Calculated properties

| Compound | Space group | measured | Theory | Average volume per atom [Å³/atom] |
|---|---|---|---|---|
| Rb₂MnSe₂ | Ibam | volume = 33.13 Å³/atom (diffraction) | HSE06 | 34 |